Computed values

* Mg₃TiO₂(BO₃)₂ (space group P2₁/m): DFT (r2SCAN) density ρ 3.29 g/cm3, energy above the convex hull of competing phases 102 meV per atom, atomisation energy per atom 6.10 eV per atom; vs measured: Mg3TiO2(BO3)2 (warwickite, Pnma): density 3.35 g/cm³
* CaGeVO₄ (space group Pnma), element: O, face: (1 0 0): r2SCAN+U O vacancy formation energy E_vac at the surface 4.07 eV
* Mg₂CdS₃ (space group Fdd2): hybrid DFT (HSE06) calculated minimum vertical gap between the valence and conduction bands 3.59 eV, calculated band gap including spin-orbit coupling 3.57 eV
* 2H-gadolinium(II) iodide: r2SCAN+rVV10 (remark: the magnetic order is undecided) largest atom-resolved magnetic moment 7.41 μ_B, spontaneous magnetization 0.00 T, energetic preference for ferromagnetism over the lowest-lying alternative ordering 0.0 meV per magnetic atom; vs measured: saturation moment per atom 2.443 μB (powder, magnetisation)
* Ti₂VO₄ (space group Imma): r2SCAN+U bulk modulus 140 GPa
* beta-stannous sulfide, interstitial Mg atom: a hydrogen-like model (on r2SCAN+rVV10's band mass) (remark: a hydrogen-like estimate) depth of the donor charge transition level from the CBM 0.00 eV, ionization energy of the deepest defect level, measured from the nearer band edge 0.00 eV
* sapphire (aluminum(III) oxide): r2SCAN+rVV10 density ρ 4.00 g/cm3, energy above the convex hull of competing phases -320 meV per atom, atomisation energy per atom 6.58 eV per atom; vs measured: density 3970 kg/m³ (hexagonal), cohesive energy 3052 kJ/mol (α, 0 K, from formation enthalpies)
* DyRu₂Si₂ (space group I4/mmm): DFT (r2SCAN) E_form -0.98 eV per atom
* MgSb2O6 (space group P42/mnm), gap: G0W0, wavelength: 589, thickness: 500: an independent-particle absorption spectrum (r2SCAN, shifted to G0W0's gap) calculated absorption onset relative to the band gap 0.76 eV, n at 589 nm 1.88, 589 nm birefringence 0.079; vs measured: refractive index 1.885 (bystromite, at 589 nm)
* Mo9Se11 (space group Cmcm): DFT (r2SCAN) (remark: the magnetic order is undecided) largest atom-resolved magnetic moment 0.17 μ_B, spontaneous magnetization 0.00 T, magnitude of the spin polarisation of the Fermi-level density of states 0.00 %, energetic preference for ferromagnetism over the lowest-lying alternative ordering 0.0 meV per magnetic atom
* tau-boride Ni₂₀Al₃B₆: DFT (r2SCAN) bulk modulus 239 GPa
* KScS₂ (space group R3̄m): r2SCAN+rVV10 density ρ 2.71 g/cm3, atomisation energy per atom 4.88 eV per atom